Computed values

Q: What does GGA-PBE give for Pb$_2$Ge$_5$C (P3m1)?
A: The average volume per atom is 25.5 Å3/atom.

Q: What does MACE-MPA-0 (machine-learned potential) give for the Ti-Ga compound Ti$_5$Ga$_4$ (P6$_3$/mcm) (+3% [0001] uniaxial strain)?
A: The average volume per atom is 16.4 Å3/atom.
Experimentally, unstrained Ti5Ga4 (P63/mcm) has a volume of 16.21 Å³/atom (diffraction).